CsCl-type RuAl by r2SCAN -> average volume per atom 13 Å³/atom; vs lab value: volume = 13.39 Å³/atom (diffraction)
PuCl3 (space group P63/m), +1.5% biaxial strain in the (0001) plane by HSE06 -> largest local magnetic moment (spin contribution) 4.777 μ_B
Ac4N2Se2O (space group Cm) by r2SCAN -> average volume per atom 29 Å³/atom
Y3C2 (space group P-3m1) by MACE-MPA-0 (machine-learned potential) -> average volume per atom 21 Å³/atom
Ag3AlGa2O6 (space group C2/m), +2% uniaxial strain along [001], other dimensions held by HSE06 -> calculated lowest direct bandgap 2.347 eV
TiPtZn (space group Cmcm) by r²SCAN+D3(BJ)+SOC -> heat of formation -0.8 eV per atom
MgZn3Te2SSe (space group Amm2) by PBEsol -> average electron effective mass 0.11 m0
Ba3Zr2PbO9 (space group P-3m1), -0.75% biaxial strain in the (0001) plane by r2SCAN -> a 5.935 Å, c 7.368 Å, D_calc 6.986 g/cm³, ⟨d_NN⟩ 2.265 Å, min. O–1NN distance 2.081 Å, distance from oxygen to the furthest atom in its first coordination sphere 2.149 Å
BaScTe3 (space group C2/m) by PBEsol -> Debye temperature from elastic constants 156.9 K
ZrPt2 (space group Immm) by r²SCAN+SOC -> average volume per atom 17 Å³/atom
BeO (space group P42/mnm), +4.5% biaxial strain in the (110) plane, other dimensions held by r²SCAN0 -> calculated lowest direct bandgap 9.404 eV; vs lab value: unstrained BeO (wurtzite, P63mc): band gap = 10.6 eV
ZnHgTe2 (space group P-4m2) by PET-OMAD-S (machine-learned potential) -> average volume per atom 31 Å³/atom
Ti3FeRh2 (space group P4/mmm) by HSE06 (remark: doubtful: the cells may be in different spin or electronic states, so their differences needn't come from the stated change) -> elastic stiffness c11 386.4 GPa, elastic stiffness c12 85.78 GPa, elastic stiffness c13 137.4 GPa, elastic stiffness c33 351.2 GPa, elastic stiffness c44 -137.2 GPa
CoNiCuAl2 (space group P3m1), +1.5% shear strain between [0001] and [1-100] by PET-OMat-S (machine-learned potential) -> total energy per atom referenced to zero strain 0.413 meV atom⁻¹, σ_shear 0.664 GPa
HfTiSnPtSe8 (space group P2/m) by HSE06+D3(BJ) -> heat of formation -0.8 eV per atom
CoPd3Ni4 (space group P4/mmm) by MACE-MPA-0 (machine-learned potential) -> heat of formation 0.0 eV per atom